First-principles data

compound, symmetry, system, theory, result, experiment
Mn5In3O14, P31m, -, DFT-r2SCAN, largest on-site spin moment 3.950 μB, -
YMn4As12, Im-3, -, DFT-PBE, largest on-site spin moment 1.530 μB, -
chromium phosphorus tetrasulfide (CrPS4), C2/m, "(001) biaxial strain, ε∥ = -2.25%, ε⊥ = 0", DFT (LDA), largest on-site spin moment 2.978 μB; strain energy Es 9.605 meV atom⁻¹; direction-averaged in-plane stress σip (positive for tension) -3.850 GPa, "unstrained CrPS4 (C2/m): ordered moment = 2.8 μB (for Cr, 3 K, neutron powder diffraction)"
YNiSnSb, I-42d, -, DFT-PBE, largest on-site spin moment 0.000 μB, -
NaVGe2O6, C2/c, -, DFT-r2SCAN, largest on-site spin moment 1.850 μB, -
Mn3Ni20As6, Fm-3m, -, DFT-PBE, largest on-site spin moment 3.940 μB, -
Sr2YNi3O8, P4/mmm, -, DFT-r2SCAN, largest on-site spin moment 1.200 μB, -
AgCrSnS4, P2/m, -, DFT-PBEsol, largest on-site spin moment 2.772 μB, -
cubic quadruple perovskite Mn7CdO12, -, -, PBE+U, largest on-site spin moment 4.010 μB, -
Ta2V3Ge, P63/mmc, -, DFT-PBE, largest on-site spin moment 0.000 μB, -
Rb4K2Co2O5, C2/m, -, PBE+U, largest on-site spin moment 2.520 μB, -
Nb2Fe3Ge, P63/mmc, -, DFT-PBE, largest on-site spin moment 1.690 μB, -
Hg2Co2OF6, I41/amd, -, DFT-r2SCAN, largest on-site spin moment 2.800 μB, -
Na3Cr3GeO8, P2/m, -, PW91, largest on-site spin moment 2.663 μB, -
RbKMn4As4, Cmmm, -, DFT-PBE, largest on-site spin moment 3.080 μB, -
NiSnNb2O8, C2/m, -, DFT-PBE, largest on-site spin moment 1.577 μB, -